DFT results

* AlIn3Se4 (space group P1), sheet, 1 layer: PBE0@PBE calculated bandgap energy 3.05 eV
* W2MoSi6 (space group C222), (001) surface, 13.3 Å film: HSE06 calculated bandgap energy 0.00 eV
* orthorhombic SnS (space group Pnma, no. 62), (010) facet, 6.0 Å thick: HSE06 calculated bandgap energy 1.33 eV [measured: bulk SnS (orthorhombic, Pnma): band gap 1.08 eV]
* t-BaSnF4: HSE06@PBE calculated bandgap energy 4.46 eV
* In2SeS (space group P-3m1), sheet, 1 layer: PBE0 calculated bandgap energy 3.25 eV
* SnSi4C5 (space group R3m): vdW-DF-cx calculated bandgap energy 0.79 eV
* La4N2Se3 (space group Pnnm), (100) surface, 7.2 Å film: PBE calculated bandgap energy 1.39 eV
* FeSi-type CoSi, (001) facet, 11.0 Å thick: LDA calculated bandgap energy 0.00 eV
* Ti2TaVO8 (space group P1, no. 1): r²SCAN+D3(BJ)-ATM calculated bandgap energy 0.28 eV
* c-BP: r2SCAN calculated bandgap energy 1.43 eV [measured: band gap 2.0 eV (300 K)]
* FePd (space group R-3m, no. 166), (11-20) facet, 8.0 Å thick: PBEsol calculated bandgap energy 0.00 eV
* Cd2Br3Cl, ultrathin sheet: PBE0@PBE calculated bandgap energy 5.26 eV
* alpha-GeSe (space group Pnma, no. 62), ultrathin sheet, 2 layers thick: HSE03 calculated bandgap energy 1.32 eV [measured: GeSe (Pnma): band gap 1.26 eV (nanostructure, 4 layers, diffuse reflectance)]
* Bi2Cl3I3, ultrathin sheet: HSE06@PBE calculated bandgap energy 3.56 eV
* Hf2ZrMoC4 (space group C2/m, no. 12), (010) facet, 8.1 Å thick: PBEsol calculated bandgap energy 0.00 eV
* LaSiGeTaO8 (space group I-4m2, no. 119), (100) facet, 10.4 Å thick: r2SCAN calculated bandgap energy 3.04 eV
* HfZrS4 (space group P2/m, no. 10), ultrathin sheet, thickness 1 layer: LDA calculated bandgap energy 0.97 eV
* diamond cubic Si (space group Fd-3m), (001) surface, 6.8 Å film, hydrogen-capped: LDA calculated bandgap energy 1.52 eV [measured: bulk Si (Fd-3m): band gap 1.11 eV (300 K)]
* WSSe (space group Cm, no. 8): HSE06@PBE calculated bandgap energy 1.34 eV [measured: WSSe (P3m1): optical gap 1.84 eV (film, 1 layer, photoluminescence band centre)]
* NiAs-type BiNi (space group P63/mmc, no. 194), (10-10) facet, 7.1 Å thick: PBE calculated bandgap energy 0.00 eV [measured: bulk BiNi (B8_1, P63/mmc): band gap 0 eV (a metal, no gap)]
* K2TeCl6 (space group Fm-3m, no. 225): revPBE+D3 calculated bandgap energy 2.52 eV
* InGaAl2Sb4 (space group Cm), (010) surface, 6.6 Å film: r2SCAN calculated bandgap energy 0.18 eV
* Sc4AlInN6 (space group C2/m, no. 12), (010) facet, 14.0 Å thick: HSEsol calculated bandgap energy 1.61 eV
* GaAsP2Se6 (space group R3, no. 146), ultrathin sheet, 4 layers thick: PBE+rVV10L calculated bandgap energy 0.54 eV